{"compound": "vanadium monoselenide", "space_group": "P6₃/mmc", "system": "under biaxial strain of +1.2% in the (101̄0) plane", "method": "MACE-MPA-0 (machine-learned potential)", "remark": "not the ground state", "volume [Å³ per atom]": 18.0, "measured": "unstrained VSe (P63/mmc): volume = 16.59 Å³/atom (diffraction)"}
{"compound": "C₆H₄FNO₂", "space_group": "P1", "system": "external pressure of 2 GPa", "method": "HSE06+D3(BJ)", "calculated smallest direct gap [eV]": 4.058}
{"compound": "PdFeO₂", "space_group": "R3̄m", "system": "using the PdCoO₂ cell parameters", "method": "HSE06", "remark": "doubtful: the run may have ended in a false, metastable or unconverged electronic or spin state", "density of states within about 0.2 eV of the Fermi level [states/eV per atom]": 0.067, "spin polarisation near the Fermi level [%]": -17.32, "largest spin moment on one atom [μB]": 1.049}
{"compound": "Cu₁₀AlPt", "space_group": "P6̄2m", "method": "LDA", "energy of formation [eV per atom]": -0.10}
{"compound": "Mg₂GaSbN₄", "space_group": "Pmn2₁", "method": "vdW-DF2", "mean electron mass [electron masses]": 0.18}
{"compound": "Pb₂ZnSTe₂", "space_group": "I4/mmm", "system": "external pressure of 4.5 GPa", "method": "HSE06", "remark": "doubtful", "calculated band gap [eV]": 0.30}
{"compound": "barium azide", "space_group": "P2₁/m", "method": "PET-OMat-S (machine-learned potential)", "bulk modulus [GPa]": 33, "measured": "bulk modulus = 42 GPa"}
{"compound": "TaMo₂Se₂Te₄", "space_group": "P3m1", "method": "rev-vdW-DF2", "density of states within about 0.2 eV of the Fermi level [states/eV per atom]": 0.422}
{"compound": "BaAgCuPb₂", "space_group": "P4/nmm", "method": "PET-MAD-S 1.6 (machine-learned potential)", "shear modulus (Hill average) [GPa]": 19.90, "Young's modulus (Hill average) [GPa]": 52.63, "elastic constant C11 [GPa]": 76.39, "elastic constant C12 [GPa]": 28.55, "elastic constant C13 [GPa]": 42.54, "elastic constant C33 [GPa]": 64.42}
{"compound": "Sc₂Ni₄SiGeC₂", "space_group": "Amm2", "method": "HSE06", "energy of formation [eV per atom]": -0.41}
{"compound": "Ti₃Co₃Cu₄", "space_group": "P3m1", "method": "PBEsol", "density of states within about 0.2 eV of the Fermi level [states/eV per atom]": 0.965, "spin polarisation near the Fermi level [%]": -29.42, "largest spin moment on one atom [μB]": 1.620}
{"compound": "Ta₇Pt₆", "space_group": "R3̄m", "system": "uniaxial [112̄0] strain of -1%", "method": "r2SCAN", "volume [Å³ per atom]": 16.6}